1. CdTe, substitutional Nb impurity at the Cd site, doped with 25% niobium: HSE06 (remark: doubtful: the moment doesn't fit the electron count, so bands are partly filled on this k-mesh) theoretical largest eigenvalue gap in the neighborhood of the Fermi level 0.659 eV, theoretical energy of the lowest unoccupied state relative to the highest occupied state 0.000 eV, total spin magnetic moment of the cell 2.749 Bohr magnetons, highest spin magnetic moment among all atomic sites 1.897 Bohr magnetons; vs experiment: undoped CdTe (zinc blende, F-43m): band gap 1.5 eV
2. Ca2In9La (space group P4/mmm), substitutional Zn impurity at the In site (site 4 of 4), 1 of 18 replaced: r²SCAN+SOC D(E) averaged from about 0.4 eV below to about 0.4 eV above E_F 0.460 states/eV per atom
3. EuGe3Ni (space group I4mm), (100) facet, d_slab = 4.3 Å: HSE06 (remark: doubtful: it includes the strain energy of another functional's geometry) specific surface energy 0.90 J m⁻²
4. Al5Pt2Ta (space group Fmmm): HSE06 theoretical band gap 0.00 eV
5. I5InPb2 (space group Fmmm): DD-RSH-CAM theoretical largest eigenvalue gap in the neighborhood of the Fermi level 2.636 eV, theoretical energy of the lowest unoccupied state relative to the highest occupied state 2.636 eV
6. Ag2LiO4P (space group I-4): r2SCAN formation enthalpy -1.72 eV/atom
7. Co3PdNi2 (space group P3m1), (11-20) surface, 5.1 Å film: SOGGA D(E) averaged from about 0.2 eV below to about 0.2 eV above E_F 1.311 states/eV per atom, spin polarization near E_F -76.68 %, highest spin magnetic moment among all atomic sites 1.970 Bohr magnetons
8. IrSiTi (space group Pnma), substitutional Sn impurity at the Ir site, 1 of 8 replaced: PBEsol D(E) averaged from about 0.4 eV below to about 0.4 eV above E_F 0.603 states/eV per atom
9. Al2In5P7 (space group P1), substitutional Ga impurity at the In site (site 3 of 5), 1 of 10 replaced: LDA (remark: doubtful: it includes the strain energy of another functional's geometry) substitutional energy -0.33 eV
10. wolframite-type MoNiO4, substitutional P impurity at the Ni site, 1 of 4 replaced: SCAN0 (remark: not the ground state; doubtful) theoretical largest eigenvalue gap in the neighborhood of the Fermi level 2.438 eV, theoretical energy of the lowest unoccupied state relative to the highest occupied state 2.438 eV, total spin magnetic moment of the cell 5 Bohr magnetons, highest spin magnetic moment among all atomic sites 1.756 Bohr magnetons; vs experiment: undoped MoNiO4 (P2/c): band gap 1.7 eV (polycrystal, 295 K, optical reflectance edge)
11. O3PdRa (space group P6_3mc), substitutional Co impurity at the Pd site, 1 of 6 replaced: r2SCAN a-axis lattice constant 5.861 angstrom, unit-cell edge length c 5.218 angstrom, average bond length at the dopant site (6 nearest neighbors) 1.979 angstrom, volume change per atom -2.103 %
12. HgLaPd (space group P-62m), (10-10) facet, d_slab = 6.7 Å: rev-vdW-DF2 electron work function 3.24 eV